DFT results

Measurements on Se (P3221) find a bulk modulus of 7.9 GPa (hexagonal, piston displacement). With PBE, we obtain for trigonal Se [P3221] (remark: doubtful: it relaxed to a cell whose proportions differ from the given one's by over 8%) a bulk elastic modulus of 9 GPa.

Calculations on PtTi [R-3m] with r²SCAN (remark: doubtful: it includes the strain energy of another functional's geometry) yield an E_f of -0.6 eV atom⁻¹.

In experiments on unstrained LaAlO3 (Pm-3m), the volume is 11.08 Å³/atom (diffraction). With PBE, we obtain for lanthanum aluminum oxide (LaAlO3) [I4/mcm] (+3% uniaxial strain along [001]) a mean atomic volume of 11 Å3/atom.

Calculations on Hf4LiNaO12Sc2 [Pm] with MACE-MPA-0 (machine-learned potential) yield a mean atomic volume of 12 Å3/atom.

With PW91, we obtain for w-indium mononitride (-0.5% biaxial strain in the (11-20) plane) a lowest zone-centre optic mode frequency (negative when imaginary) of 79.38 cm^-1.

When unstrained LuS (Fm-3m) is measured, the volume is 18.82 Å³/atom (diffraction). With PBE+D3(BJ), we obtain for NaCl-type lutetium monosulfide (-3% biaxial strain in the (110) plane) a mean atomic volume of 18 Å3/atom.

With SevenNet-0 (machine-learned potential), we obtain for CoMo2 [Fm-3m] (at 1.5 GPa) a mean atomic volume of 16 Å3/atom.

With r²SCAN, we obtain for S2Se3Sn3Te [R3] a calculated minimum vertical band gap of 1.055 eV.

With PBE, we obtain for TlGaSTe [Pm] an E_f of -0.2 eV atom⁻¹.

With PBEsol, we obtain for SnTa [P6_3mc] a D_calc of 10.53 g/cm³, an average distance from each atom to its closest neighbor of 2.815 angstrom, a unit cell dimension a of 4.264 angstrom, a lattice parameter c of 12.00 angstrom and a mean distance d_avg of the 4 nearest atoms from the Ta site of 2.804 angstrom.

With PBEsol, we obtain for Pb3HfSn2O9 [Cmmm] (remark: doubtful) a mh* (harmonic average over directions) of 1.601 m_e.

With PET-OMat-S (machine-learned potential), we obtain for BaSrZr2S6 [P-6m2] a mean atomic volume of 25 Å3/atom.

Calculations on AlCu [P4/mmm] (on the lattice of TiAl) with PBE+rVV10L yield a N(E) within ~0.2 eV of EF of 0.425 states/eV per atom.

Calculations on a two-dimensional (2D) nanosheet of MgP2S6Ti with r²SCAN (remark: not the ground state) yield a maximum local spin moment of 1.359 μB.

With HSEsol, we obtain for a two-dimensional (2D) nanosheet of BiCoSbTe4 a calculated band gap of 0.0 eV.

Calculations on BaGe3O9Sn [P-6c2] (+1.2% biaxial strain in the (10-10) plane) with PBEsol yield a strain-induced change in total energy of 2.021 meV atom⁻¹ and a mean biaxial stress (tension positive) of 1.947 GPa.

With MACE-MPA-0+D3(BJ) (machine-learned potential), we obtain for MoSSe [P6_3mc] a mean atomic volume of 19 Å3/atom.

With PBEsol, we obtain for La2Co3 [Cmce] (-1% biaxial strain in the (001) plane) a N(E) within ~0.2 eV of EF of 0.943 states/eV per atom, a spin polarization around the Fermi energy of -30.34 %, a strain-induced change in total energy of 0.736 meV atom⁻¹ and a mean biaxial stress (tension positive) of -0.754 GPa.

In experiments on Co6Ge6Mg (P6/mmm), the volume is 13.27 Å³/atom (diffraction). With PET-OMat-S (machine-learned potential), we obtain for Co6Ge6Mg [P6/mmm] a mean atomic volume of 13 Å3/atom.

Measurements on Ta2Co (I4/mcm) find a band gap of 0 eV (C16, a metal, no gap). Calculations on Ta2Co [I4/mcm] with LDA yield a calculated band gap of 0.0 eV.

With PBEsol, we obtain for Cs2GeI6Pb [Fm-3m] (+3% biaxial strain in the (001) plane, other dimensions held) a mh* (harmonic average over directions) of 0.098 m_e, a strain-induced change in total energy of 11.54 meV atom⁻¹ and a mean biaxial stress (tension positive) of 1.281 GPa.

In experiments on Li3TaO4 (C2/c), the volume is 9.39 Å³/atom (diffraction). Calculations on trilithium tantalate (Li3TaO4) [Pmn2_1] with PET-OMat-S+D3(BJ) (machine-learned potential) yield a mean atomic volume of 11 Å3/atom.

With PET-OMAD-S (machine-learned potential), we obtain for LuZr [Cm] a mean atomic volume of 24 Å3/atom.

Calculations on ordered RuGe0.75Si0.25 [R3] (-2% biaxial strain in the (11-20) plane) with PBE (remark: doubtful: the gap is so narrow that the bands may be crossed or inverted) yield a calculated band gap of 0.1 eV.

With r²SCAN, we obtain for a two-dimensional (2D) nanosheet of Bi2GaSbTe6 (remark: doubtful) an E_vac − E_VBM of 5.3 eV.

With PBEsol, we obtain for AlCu2GaO4 [P-3m1] (remark: without LO-TO splitting) a highest optical phonon frequency at Γ of 775 cm^-1.

Calculations on AlMn2Nb [Fm-3m] (spins alternating (110) planes) with WC (remark: doubtful: it includes the strain energy of another functional's geometry) yield a total energy relative to the ferromagnetically initialized calculation of 57.89 meV per Mn atom.

Calculations on Ge3SSeTe [P3m1] with LDA yield a mean atomic volume of 22 Å3/atom.

Calculations on RuCoSi4 [P4/mmm] (at 12 GPa) with PW91 yield a N(E) within ~0.2 eV of EF of 0.384 states/eV per atom.

With PBE, we obtain for BaHgPb [C2/m] (+4.5% biaxial strain in the (001) plane) a strain-induced change in total energy of 22.84 meV atom⁻¹ and a mean biaxial stress (tension positive) of 2.098 GPa.

Calculations on C4Si2TaV5 [P-3m1] with PET-OMat-S (machine-learned potential) yield an elastic tensor component C44 of 165.2 GPa.

Calculations on CsK2CoF5 [P4/mbm] with PBE+U yield an E_f of -2.7 eV atom⁻¹.